Computed values

RbSc(SeO3)2 (P63mc, no. 186) by DFT (PBEsol) → volume 16.6 Å³/atom [experiment: volume 16.57 Å³/atom (298 K, diffraction)]
NiCO3 (R-3c) by optB86b-vdW → volume 8.9 Å³/atom [experiment: volume 8.98 Å³/atom (diffraction)]
PrH2 (Fm-3m, no. 225) by revTPSS → lattice constant a 5.532 Å [experiment: a = 5.517 Å (fcc)]
rhombohedral CrBr3 by DFT (PBEsol) → magnetic moment 0.75 μB/atom [experiment: saturation moment per atom 0.75 μB (BiI3 type, saturation magnetization, easy axis c)]
K2EuSiSe5 (P21/c, no. 14) by DFT (PBEsol) → calculated band gap 0.25 eV [experiment: band gap 2.0 eV (monoclinic)]
β-brass (CuZn) (Pm-3m, no. 221) by DFT (r2SCAN) → isotropic Young's modulus 109 GPa, isotropic Poisson's ratio 0.365, elastic constant C11 146 GPa, elastic constant C12 129 GPa, elastic constant C13 129 GPa, elastic constant C33 146 GPa [experiment: Poisson's ratio 0.356 (298 K, adiabatic, Hill average of single-crystal elastic constants, ultrasonic), C11 129 GPa (B2, single crystal, 298 K), C12 109.7 GPa (experiment); CuZn (bcc): Young's modulus 98.067 GPa (polycrystal)]
RuO2 (Pa-3) by rVV10 → elastic constant C33 446 GPa, elastic constant C44 154 GPa, elastic constant C66 154 GPa [experiment: C44 144 GPa (cubic Pa-3, Brillouin scattering)]
Rb2CuCl4 (Cmce) by hybrid DFT (HSE06) → magnetic moment 0.14 μB/atom